crystal, space group, case, functional, remark, result, measured
scandium indium nitride (ScInN2), Cmmm, -, PBEsol, -, enthalpy of formation -0.9 eV/atom, -
PNO, P32, -, r²SCAN, -, volume per atom 11 A^3/atom, -
potassium indium tungsten oxide (KInW2O8), P-3m1, at the lattice parameters of RbInW2O8, GW (G0W0@r²SCAN), -, calculated band-gap energy 6.8 eV, -
SrPt5, P6/mmm, +1.2% biaxial strain in the (10-10) plane, HSE06, -, volume per atom 19 A^3/atom, unstrained SrPt5 (P6/mmm): volume 18.35 Å³/atom (diffraction)
tungsten nitride (WN2), Fd-3m, "(001) in-plane biaxial strain of +3.6%, no out-of-plane cell relaxation", r²SCAN, -, strain energy E_s 52.60 meV/atom; average of the two in-plane principal stresses (tension taken as positive) 8.674 GPa, -
cesium rubidium potassium chloride (CsRbK2Cl4), P2/m, -, BEEF-vdW, -, bulk modulus B 15 GPa, -
Cs3FI2, P-3m1, -, TASK, -, electron effective mass 0.62 m_e, -
ZnSeSC2O6F6, R3, -, rVV10, doubtful, reciprocal of the direction-averaged inverse hole effective mass 3.008 m_e, -
tin arsenide (Sn3As4), P-43m, -, M08-SO, -, calculated smallest direct gap 2.442 eV, -
rock-salt TiN, Fm-3m, biaxially strained by +0.5% in the (001) plane, GFN1-xTB (tight binding), -, volume per atom 9 A^3/atom, unstrained TiN (Fm-3m): volume 9.51 Å³/atom (diffraction)
cesium rubidium arsenide (CsRb2As), Fm-3m, -, PBEsol+D3(BJ), without LO-TO splitting, highest Γ-point phonon frequency 100 cm⁻¹, -
Be2SnGeAs4, I-4, -1% biaxial strain in the (001) plane, r²SCAN, without LO-TO splitting, highest Γ-point phonon frequency 550 cm⁻¹, -
VZrCN, R-3m, at the lattice parameters of VTiCN, PBEsol+DMFT, -, calculated band-gap energy 0.0 eV, -
Zr4CN, Cmmm, biaxially strained by -2% in the (010) plane, PBEsol, -, volume per atom 16 A^3/atom, -
calcium cadmium copper oxide (CaCdCu4O6), Pmm2, -, SevenNet-l3i5 (machine-learned potential), -, lowest q = 0 optical phonon frequency ν_opt (minus sign if imaginary) 69.78 cm⁻¹, -
Ca3Al4Sn2, P-62m, -, r²SCAN+rVV10, -, volume per atom 24 A^3/atom, -